Calculated properties

At the PBEsol level, YTiPt in P4/nmm shows a ρλ perpendicular to the c-axis of 11.55 10⁻¹⁶ Ω m², a c-axis resistivity scaling figure of merit (ρ0λ) of 15.18 10⁻¹⁶ Ω m², a νH of 0.364, an isotropic aggregate VP of 4.244 km s⁻¹, a vt (polycrystal) of 1.964 km s⁻¹ and a θD^el of 238.8 K.
According to optB88-vdW, Fe5Sn in P-3m1 has a V/N of 13 Å3/atom.
At the LDA level, Ca6Te2S3Se in C2 (remark: doubtful) shows an average electron effective mass of 0.40 m_e.
At the PBEsol level, BaSr3O4 in Pm-3m (at 8 GPa) shows a V/N of 17 Å3/atom.
At the HSE12s level, Rh3Cu2In in P4/mmm shows a net spin moment of 0.2 μ_B/atom.
At the r2SCAN level, MgCaS2 in R-3m shows a minimum optical phonon frequency ω_min at the Γ point (imaginary modes negative) of 171.9 cm-1, a κl,avg (300 K) of 9.883 W/(m·K), a phonon thermal conductivity perpendicular to the c-axis at room temperature of 9.280 W/(m·K), a κL along the c axis at room temperature of 11.09 W/(m·K) and an orientation-averaged phonon thermal conductivity at room temperature for isotopically pure material of 10.31 W/(m·K).
According to WC, TiHfSb in I4/mmm (on the lattice of TiTaSb) has a calculated band gap of 0.0 eV.
At the r2SCAN level, LaAu2Sn2 in I4/mmm (on the lattice of LaAu2Ge2) (remark: without LO-TO splitting) shows a top zone-centre optical mode of 274 cm-1.
At the PBEsol level, Na2Pb2S3 in C2/m (+1.5% uniaxial strain along [001], other dimensions held) shows a calculated lowest direct bandgap of 1.425 eV.
According to r2SCAN+SOC, orthorhombic PtSi in Pnma (-2% uniaxial strain along [001]) has a V/N of 15 Å3/atom. As measured, unstrained PtSi (Pnma) has a volume of 14.79 Å³/atom (diffraction).
According to MACE-MPA-0 (machine-learned potential), YZrC2 in P4/mmm has a minimum optical phonon frequency ω_min at the Γ point (imaginary modes negative) of -65.44 cm-1.
According to LDA, Y2AgCu in P4/mmm has a DOS within ~0.2 eV of EF of 0.624 states/eV per atom and a mean Fermi velocity ⟨vF⟩ of 5.334 10⁵ m/s.
According to r2SCAN, diplatinum silicide in Fm-3m has a D_calc of 15.04 g/cm³, a mean nearest-neighbour distance of 2.466 Å, a lattice parameter a of 5.695 Å and an average Pt-site bond length (4 nearest neighbors) of 2.466 Å. In experiments on Pt2Si (I4/mmm), the density is 16.268 g/cm³ (X-ray).
At the r2SCAN level, Y2S2Se in Immm (remark: without LO-TO splitting) shows a top zone-centre optical mode of 308 cm-1.
According to PBEsol+D3(BJ), CsLi2As in R-3m has a minimum optical phonon frequency ω_min at the Γ point (imaginary modes negative) of 41.95 cm-1.
At the PET-OMAD-S (machine-learned potential) level, Ge2Si in I-4m2 (+4.5% shear strain between [001] and [110]) shows a strain energy of 7.517 meV per atom and a shear stress σs of 2.429 GPa.